Simulation summary

compound, space group, system, functional, remark, result, experiment
N4Si2Zr, "Pm, #6", under uniaxial strain of +2% in the [100] direction, GFN1-xTB (tight binding), doubtful: it relaxed to a cell whose proportions differ from the given one's by over 8%, strain energy per atom -9.314 meV per atom; uniaxial stress (tension positive) 1.683 GPa, -
Ni3CuAl4, P4/mmm, -1.5% uniaxial strain along [001], GGA-PBEsol, -, atomic volume 11.9 Å³/atom, -
O6RuSr2Zr, "C2/m, #12", under uniaxial strain of +1% in the [100] direction, GGA-PBE, -, atomic volume 13.3 Å³/atom, -
HfZrGe2O8, I-4, -, GGA-PBEsol, -, me* 0.85 m0, -
HgPb4SnTe6, "P-3m1, #164", -, HSEsol, -, "calculated direct gap Eg,dir 0.939 eV", -
MoS4Sn, "P-4m2, #115", same cell size and shape as HfSnS4, SCAN, -, calculated band gap 0.00 eV, -
PdW6Zn, "P4/mmm, #123", under uniaxial strain of -2.4% in the [110] direction, GGA-PBE, -, N(E) within ~0.2 eV of EF 0.632 states/eV per atom; strain energy per atom 5.330 meV per atom; uniaxial stress (tension positive) -4.162 GPa, -
In5N8Y3, "Cmm2, #35", "(001) in-plane biaxial strain of +2.4%, no out-of-plane cell relaxation", rVV10, doubtful, hole effective mass (harmonic mean over directions) 0.546 m0, -
N2NbTi, "C2/m, #12", -, vdW-DF-cx, doubtful: it includes the strain energy of another functional's geometry, heat of formation -1.55 eV atom⁻¹, -
GePd4Si3, "Pm, #6", -, GGA-PBEsol, -, shortest bond length from Ge to its first coordination sphere 2.500 Å; longest center-to-vertex distance in the Ge coordination polyhedron 2.815 Å, -
TiO2 (titania), "P6_422, #181", biaxially strained by -3% in the (0001) plane, DFT-LDA, -, calculated band gap 3.41 eV, unstrained TiO2 (phase not stated): band gap 3.1 eV (298 K)
wurtzite ZnSe, P63mc, "+2% biaxial strain in the (0001) plane, other dimensions held", GGA-PBE, doubtful, static dielectric constant ε0 11.2, "unstrained ZnSe (zincblende, F-43m): static permittivity 9.2"
C4CrTi2V, "C2/m, #12", biaxially strained by +1.6% in the (100) plane, GGA-PBEsol, -, atomic volume 9.3 Å³/atom, -
4H-zinc(II) sulfide, -, -, GGA-PBEsol, -, atomic volume 19.2 Å³/atom, "volume 19.81 Å³/atom (4-layer polytype, diffraction)"
InGa3O6, Cm, -2.4% biaxial strain in the (100) plane, GFN1-xTB (tight binding), -, strain energy per atom 6.055 meV per atom; average in-plane stress (σxx + σyy)/2 (tensile > 0) -3.326 GPa, -
Hf3O8V, "Pmm2, #25", -, WC, -, largest on-site spin moment 1.029 Bohr magnetons, -